Calculated properties

| Formula | Symmetry | Case | measured | Method | Remark | Result |
|---|---|---|---|---|---|---|
| orthorhombic calcium vanadium nitride (Ca$_{3}$VN$_{3}$) | #63 | - | - | DD-r2SCANH | - | calculated band gap 2.1 eV |
| rhombohedral Gd$_{2}$H$_{4}$S | #166 | temperature: 300 | - | Boltzmann equation in PET-OMat, on a structure that the potential relaxed and DFT didn't | without scattering by spins | lattice thermal conductivity along b at 300 K by the Boltzmann equation in a learned potential 15.84 W/(m K); lattice thermal conductivity along c at 300 K by the Boltzmann equation in a learned potential 12.41 W/(m K) |
| monoclinic Ba$_{2}$Ag$_{3}$In intermetallic | #8 | - | - | r2SCAN meta-GGA | - | magnetic moment 0.0 μB/atom |
| chernovite-(Y) (YAsO$_{4}$) | - | - | - | Boltzmann equation in the hybrid HSE06 | - | share of the lattice thermal conductivity that is tunnelling between modes at 300 K by the Boltzmann equation in HSE06 3.00 %; ratio of the best direction's lattice thermal conductivity to the worst's at 300 K by the Boltzmann equation in HSE06 1.64; lattice thermal conductivity in its worst direction at 300 K by the Boltzmann equation in HSE06 10.22 W/(m K); mean width of the phonons, as a share of their frequency, at 300 K by the Boltzmann equation in HSE06 1.20 %; mean lattice thermal conductivity in HSE06 at 300 K 12.4 W/(m K) |
| cubic magnesium selenide (MgSe) | #225 | temperature: 300, grain: 20 | - | Boltzmann equation in PET-MAD, on a structure that the potential relaxed and DFT didn't | - | mean lattice thermal conductivity at 300 K by the Boltzmann equation in a learned potential 10.22 W/(m K); lattice thermal conductivity in its best direction at 300 K by the Boltzmann equation in a learned potential 10.22 W/(m K); lattice thermal conductivity in its worst direction at 300 K by the Boltzmann equation in a learned potential 10.22 W/(m K); ratio of the best direction's lattice thermal conductivity to the worst's at 300 K by the Boltzmann equation in a learned potential 1.00; mean lattice thermal conductivity with one isotope of each element at 300 K by the Boltzmann equation in a learned potential 10.51 W/(m K); mean width of the phonons, as a share of their frequency, at 300 K by the Boltzmann equation in a learned potential 3.28 % |
| PdCrSbO6 | P42nm | - | - | Boltzmann equation in r2SCAN+U | without scattering by spins | ratio of the best direction's lattice thermal conductivity to the worst's at 300 K by the Boltzmann equation in r2SCAN+U 1.47; lattice thermal conductivity in its worst direction at 300 K by the Boltzmann equation in r2SCAN+U 25.15 W/(m K); mean lattice thermal conductivity in r2SCAN+U at 300 K 29.1 W/(m K) |
| Nb6MoRu | R-3m | (12-38) surface | - | r2SCAN+rVV10 | - | work function 3.9 eV |
| tetragonal calcium rhodium germanide (CaRhGe) | #129 | spin-orbit: if heavy | - | anisotropic Eliashberg theory in r2SCAN | - | superconducting temperature by anisotropic Eliashberg theory in r2SCAN, with any correction for spin-orbit coupling 0.0 K |
| rhombohedral potassium beryllium arsenide (K$_{4}$BeAs$_{2}$) | #166 | - | - | r2SCAN+rVV10 | - | density 2.22 g/cm³; energy above competing phases -48 meV/atom; cohesive energy 2.51 eV/atom |
| ScSbS3 | P21/m | - | - | DD-RSH-CAM with spin-orbit coupling | - | calculated excess of the least direct gap over the band gap by DD-RSH-CAM 0.43 eV |
| GdCu4In | F-43m | - | - | r2SCAN, with independent particles | - | film's extinction coefficient k at 193 nm 2.05; film's refractive index n at 193 nm 1.01 |
| Mn6Co5Ge | Cmmm | - | - | r2SCAN+DMFT at 600 K with a fixed double counting | - | resistivity's change with a tenth of the assumed scattering rate 2 %; paramagnet's power factor at 600 K by DMFT 0.1 μW/(cm K²); paramagnet's electronic thermal conductivity at 600 K by DMFT 10.6 W/(m K) |
| orthorhombic RuTe$_{2}$ | - | - | RuTe2 (phase not stated): band gap = 0.25 eV (thermal gap) | r2SCANh | - | calculated band gap 1.1 eV |
| rhombohedral magnesium vanadium oxide (MgVO$_{2}$) | #166 | - | - | r2SCAN+U | - | formation energy -2.6 eV/atom |
| stannite-type CuZn$_{2}$GaS$_{4}$ | - | - | volume = 19.03 Å³/atom (299 K, diffraction) | r2SCAN, at 300 K with vibrations | - | volume at 300 K with vibrations by r2SCAN 19.26 Å³ per atom |
| Ba2CuSi2O7 | P-421m | double counting: following, kelvin: 600 | - | r2SCAN+DMFT at 600 K | - | magnetic ions' share of the states at the poorer edge of the gap by DMFT, taken as 0 if there is no gap or a wide band sets it 61 % |
| rhombohedral magnesium indium oxide (MgIn$_{10}$O$_{16}$) | #160 | - | - | Boltzmann equation in r2SCAN | - | share of the lattice thermal conductivity that is tunnelling between modes at 300 K by the Boltzmann equation in r2SCAN 6.61 %; ratio of the best direction's lattice thermal conductivity to the worst's at 300 K by the Boltzmann equation in r2SCAN 1.37; lattice thermal conductivity in its worst direction at 300 K by the Boltzmann equation in r2SCAN 5.78 W/(m K); mean width of the phonons, as a share of their frequency, at 300 K by the Boltzmann equation in r2SCAN 1.56 %; mean lattice thermal conductivity at 300 K by the Boltzmann equation in r2SCAN 7.21 W/(m K); mean lattice thermal conductivity in r2SCAN at 300 K in grains of 20 nm 2.22 W/(m K) |
| hexagonal HfCoGa intermetallic | #189 | (30$\bar{3}$2)-oriented surface | - | r2SCAN meta-GGA | - | work function 4.2 eV |
| tetragonal yttrium copper silicide (YCu$_{4}$Si$_{2}$) | #136 | (111)-oriented surface | - | r2SCAN meta-GGA | - | work function 3.7 eV |
| NaIn2Ga | Pnma | (100) surface | - | r2SCAN+rVV10 | - | surface energy 0.6 J/m2 |
| chalcopyrite BeSiAs$_{2}$ | - | - | - | strained cells' levels (r2SCAN, without spin-orbit coupling) | - | electrons' deformation potential 2.7 eV |
| tetragonal silver mercury gallium sulfide (AgHg$_{2}$GaS$_{4}$) | #121 | - | - | HSE06 hybrid DFT | - | calculated least direct gap 1.19 eV; calculated band gap with spin-orbit coupling 1.18 eV; density 6.16 g/cm³; energy above competing phases 2 meV/atom |
| AlCl₃ (aluminum chloride) | C2/m, No. 12 | - | - | AMSET (on r2SCAN's bands) | - | mobility of electrons in the photodiode 13.9 cm²/(V s); mobility of holes in the photodiode 6.1 cm²/(V s) |
| hexagonal cobalt telluride (CoTe) | #194 | - | - | r2SCAN+rVV10 | - | shear modulus 48 GPa; Young's modulus 122 GPa |